{"compound": "orthorhombic dimolybdenum carbide", "method": "DFT (r2SCAN)", "a-axis lattice constant [Å]": 4.731, "b-axis lattice constant [Å]": 6.056, "length of lattice vector c [Å]": 5.214, "expt.": "a = 4.731 Å (powder XRD, on the paper's own axes)"}
{"compound": "cubic tungsten", "space_group": "No. 223", "system": "substitutional Mg impurity (MgW) (12-fold site), substitution level 1/32", "method": "hybrid DFT (HSE06)", "substitution energy E_sub [eV]": 2.17}